| compound | space group | system | functional | result | experimental value |
|---|---|---|---|---|---|
| SnCe2SiO8 | I-4m2 | under biaxial strain of -1% in the (110) plane | GGA-PBE | out-of-plane strain ε⊥ for the (110) orientation 1.377 % | - |
| Al2SrB2S7 | R32 | - | PBE+D3(BJ) | computed bandgap energy 2.40 eV | - |
| PtCo6Mn | P4/mmm | under biaxial strain of +1.5% in the (100) plane | GGA-PBEsol | average volume per atom 11.2 Å³ per atom | - |
| GeBiSbTe4 | - | 2D sheet, +1% in-plane biaxial strain | WC | electron band mass 0.09 m0 | - |
| HfSi2O6 | C222 | at p = 4 GPa | GGA-PBE | electron band mass 0.56 m0 | - |
| wurtzite GaN | P63mc | +1% biaxial strain in the (0001) plane | HSE06@PBE | computed bandgap energy 2.80 eV | unstrained GaN (P63mc): band gap = 3.39 eV (300 K) |
| GeSiN2O | Cm | (001)-plane biaxial strain: +3%, cell clamped out of plane | DFT-LDA | total energy per atom referenced to zero strain 21.84 meV atom⁻¹; ⟨σ∥⟩ (tension positive) 9.343 GPa | - |
| cobalt aluminide (CoAl) | Pm-3m | at the lattice parameters of RuAl | GGA-PBE | compression modulus 81 GPa | unstrained CoAl (Pm-3m): bulk modulus = 162 GPa |
| ordered Hf0.4Zr0.6S2 | I4/mmm | - | PET-OMAD-S (machine-learned potential) | average volume per atom 19.5 Å³ per atom | - |
| TaIrCo2 | P4/mmm | +3.38% shear strain between [110] and [001] | PET-OMat-S (machine-learned potential) | total energy per atom referenced to zero strain 8.835 meV atom⁻¹; σ_shear 6.340 GPa | - |
| NiCuF4 | Cmmm | - | WC | net magnetization 0.50 μB per atom | - |
| CdCaF4 | R-3m | under biaxial strain of +1.5% in the (10-10) plane | GGA-PBE | total energy per atom referenced to zero strain 1.779 meV atom⁻¹; ⟨σ∥⟩ (tension positive) 1.672 GPa | - |
| NbTaN | Cm | -0.8% [100] uniaxial strain | MACE-MPA-0 (machine-learned potential) | total energy per atom referenced to zero strain 0.737 meV atom⁻¹; uniaxial tensile stress (negative in compression) -2.149 GPa | - |
| Co2MoVP4 | P-6m2 | +1.5% uniaxial strain along [0001] | MACE-MPA-0 (machine-learned potential) | average volume per atom 12.7 Å³ per atom | - |
| δ-titanium nitride | - | under biaxial strain of +3% in the (110) plane | PET-OMAD-S (machine-learned potential) | total energy per atom referenced to zero strain 26.58 meV atom⁻¹; ⟨σ∥⟩ (tension positive) 14.23 GPa | - |
| In2GaAlN4 | P21 | +4.5% shear strain between [100] and [010] | GFN1-xTB (tight binding) | total energy per atom referenced to zero strain 2.859 meV atom⁻¹; σ_shear 1.375 GPa | - |